| formula | symmetry | theory | V/N [A^3/atom] | experiment |
|---|---|---|---|---|
| ZnRh2Se4 | Fd-3m | r2SCAN meta-GGA | 20 | - |
| Ag4Hg3ZnAu4O16 | P-4 | r2SCAN+rVV10 | 12 | - |
| V2O5 | P4/n | r2SCAN+rVV10 | 12 | V2O5 (Pmmn): volume = 12.65 Å³/atom (diffraction) |
| Ag2HgSiTe4 | I-4 | r2SCAN meta-GGA | 32 | - |
| Mo2RuAl4B2 | I-4m2 | r2SCAN meta-GGA | 12 | - |
| NiZn2 | Pnma | r2SCAN meta-GGA | 12 | - |
| Li2Ni6IrH9 | P-31m | r2SCAN meta-GGA | 7 | - |
| CrB-type YSi | Cmcm | r2SCAN meta-GGA | 22 | - |
| Dy2Pd2Pb | P4/mbm | r2SCAN meta-GGA | 22 | volume = 21.96 Å³/atom (diffraction) |
| Na2PdS2 | Cmc21 | r2SCAN meta-GGA | 20 | - |
| Sr2VO4 | Pna21 | r2SCAN+U | 15 | Sr2VO4 (I4/mmm): volume = 13.22 Å³/atom (diffraction) |
| LaTa7O19 | P1 | HSE06 hybrid DFT | 13 | - |
| Ag2BeSiS4 | I-4 | HSE06 hybrid DFT | 19 | - |
| Ge2N3H | P6_3/m | r2SCAN meta-GGA | 15 | - |
| BaTeO3 | R3m | r2SCAN meta-GGA | 19 | BaTeO3 (P21/m): volume = 18.76 Å³/atom (diffraction) |
| Sc2TaReC4 | P63/mmc | r2SCAN meta-GGA | 11 | - |
| Sr3BN3 | P4/mmm | r2SCAN meta-GGA | 18 | - |
| CsLiBe2I4Cl2 | P1 | r2SCAN+rVV10 | 33 | - |
| BaIr2Sn2 | P4/nmm | SCAN | 23 | - |
| rock-salt ZnS | Fm-3m | HSE06 hybrid DFT | 16 | ZnS (4-layer polytype, P63mc): volume = 19.81 Å³/atom (diffraction) |
| Y4N3 | R-3m | r2SCAN meta-GGA | 17 | - |
| InAlTe5 | Cmc2_1 | r2SCAN+rVV10 | 34 | - |
| Mg2TiH6 | P-3m1 | r2SCAN meta-GGA | 9 | - |
| HgZnSiSe4 | I-4 | r2SCAN+rVV10 | 24 | - |